{"formula": "ScGe", "sg": "Cmcm", "xc": "r2SCAN", "shear modulus G [GPa]": 31, "Young modulus [GPa]": 83}
{"formula": "NaTl4Nb3O14", "sg": "R-3m", "xc": "r2SCAN", "calculated bandgap energy [eV]": 1.25}
{"formula": "La2O3", "sg": "P21/m", "lab value": "La2O3 (C-form, Ia-3): optical gap 5.6 eV (film, onset of strong absorption, UV absorption edge)", "xc": "HSE06", "calculated direct gap E_g^dir [eV]": 4.96}
{"formula": "BaSi3O7", "sg": "Ama2", "xc": "HSE06", "calculated direct gap E_g^dir [eV]": 6.75, "calculated electronic band gap E_g with SOC included [eV]": 6.64}
{"formula": "monoclinic GaAlO3", "sg": "C2/m", "xc": "r2SCAN", "density ρ [g/cm³]": 4.89, "atomization energy per atom [eV atom⁻¹]": 5.69}
{"formula": "Y3MgNi2Bi4", "sg": "R3m", "case": "(01-18) slab, spin polarization neglected", "xc": "r2SCAN+rVV10", "E_surf [J m-2]": 0.98}
{"formula": "NaHg2", "sg": "P6/mmm", "case": "compare: elements", "lab value": "volume 23.58 Å³/atom (diffraction), formation enthalpy -78.24 kJ/mol (powder, 291 K, calorimetry)", "xc": "RPBE", "RPBE equilibrium volume [Å³ per atom]": 28.84, "RPBE enthalpy of formation ΔH_f at 0 K [eV atom⁻¹]": -0.069}
{"formula": "CaMg15Ge16AsN31", "sg": "P1", "xc": "r2SCAN", "compression modulus [GPa]": 153}
{"formula": "TiF4", "sg": "P1", "lab value": "TiF4 (amorphous): formation enthalpy -1649.3 kJ/mol (298 K)", "xc": "r2SCAN+U+rVV10", "formation enthalpy [eV atom⁻¹]": -3.53}
{"formula": "MnFe3PTe2Cl2", "sg": "Pc", "xc": "r2SCAN", "shear modulus G [GPa]": 11, "Young modulus [GPa]": 29}
{"formula": "BiSb4Te2", "sg": "R-3m", "xc": "r2SCAN+D4", "weighted surface energy of the Wulff shape [J m-2]": 0.35, "dominant facet family's share of the equilibrium crystal shape (ECS) area [%]": 36, "flatness of the equilibrium crystal habit": 1.23, "Wulff shape elongation": 1, "ECS sphericity": 0.94, "5 nm particle formation energy [eV atom⁻¹]": 0.012}
{"formula": "Li6TeS2", "sg": "Immm", "xc": "HSE06", "formation enthalpy [eV atom⁻¹]": -1.33}
{"formula": "Y7Cu16TaO32", "sg": "C2", "xc": "r2SCAN+U", "remark": "the magnetic order is undecided", "saturation magnetic polarisation J_s [T]": 0.19, "energy change from FM to the most stable non-FM ordering [meV per magnetic atom]": 0.0}
{"formula": "TiAl", "sg": "C2/m", "case": "elements: metals", "xc": "r2SCAN", "lowest E_f (antisite pair) [eV]": 0.32}
{"formula": "BaZnAs2", "sg": "Pnma", "xc": "r2SCAN+rVV10", "formation enthalpy [eV atom⁻¹]": -0.88}
{"formula": "CuCo2O4H", "sg": "P321", "xc": "r2SCAN+U", "dominant facet family's share of the equilibrium crystal shape (ECS) area [%]": 54, "Wulff shape elongation": 1}
{"formula": "Pt2Te", "sg": "P63/mmc", "xc": "r2SCAN", "compression modulus [GPa]": 162}
{"formula": "NiSn2", "sg": "Fm-3m", "case": "(211) slab, spin polarization neglected", "xc": "r2SCAN", "E_vac − E_F [eV]": 4.47}
{"formula": "Ca7Mn16ZnAs16", "sg": "P3m1", "xc": "r2SCAN", "density ρ [g/cm³]": 4.69, "energy relative to competing phases [meV atom⁻¹]": 29, "atomization energy per atom [eV atom⁻¹]": 3.66}
{"formula": "Na2Pd2N", "sg": "P4/mmm", "xc": "r2SCAN", "shear modulus G [GPa]": 25, "Young modulus [GPa]": 67}
{"formula": "Ag2PbMgS4", "sg": "I-4", "xc": "r2SCAN", "density ρ [g/cm³]": 4.85, "energy relative to competing phases [meV atom⁻¹]": 102, "atomization energy per atom [eV atom⁻¹]": 3.30}
{"formula": "LiCdInI4", "sg": "Pnma", "xc": "r2SCAN", "shear modulus G [GPa]": 8, "Young modulus [GPa]": 19}
{"formula": "Al2SbAs", "sg": "I-42d", "case": "(110) surface", "xc": "r2SCAN+rVV10", "valence band maximum below the vacuum level [eV]": 5.35}
{"formula": "ScHf2Ti6N11", "sg": "P-1", "xc": "r2SCAN", "net spin moment [μB/atom]": 0.00}
{"formula": "ordered CdSe0.25S0.75", "sg": "Pm-3m", "xc": "HSE06", "calculated direct gap E_g^dir [eV]": 1.72, "calculated electronic band gap E_g with SOC included [eV]": 0.70}
{"formula": "Ta5MoTe4", "sg": "Cmmm", "xc": "r2SCAN+rVV10", "formation enthalpy [eV atom⁻¹]": -0.25}
{"formula": "HfTi2Si6", "sg": "Cmcm", "case": "(021) surface", "xc": "r2SCAN", "E_surf [J m-2]": 1.67}
{"formula": "K3B6O10Br", "sg": "R3m", "xc": "r2SCAN", "formation enthalpy [eV atom⁻¹]": -2.54}
{"formula": "Zn4Ti3Ge3O16", "sg": "R32", "xc": "r2SCAN", "ε_∞ (r2SCAN)": 4.27}
{"formula": "scheelite-type BaMoO4", "sg": "I41/a", "xc": "r2SCAN", "weighted surface energy of the Wulff shape [J m-2]": 0.50, "dominant facet family's share of the equilibrium crystal shape (ECS) area [%]": 46, "flatness of the equilibrium crystal habit": 1.18, "Wulff shape elongation": 1, "ECS sphericity": 0.93, "5 nm particle formation energy [eV atom⁻¹]": -2.693}
{"formula": "HfNi4Cu", "sg": "R3m", "xc": "r2SCAN, from the Fermi surface", "mean intraband plasma frequency [eV]": 3.00}
{"formula": "Y2Os3Ir", "sg": "R-3m", "case": "(10-11) surface", "xc": "r2SCAN", "E_vac − E_F [eV]": 2.91}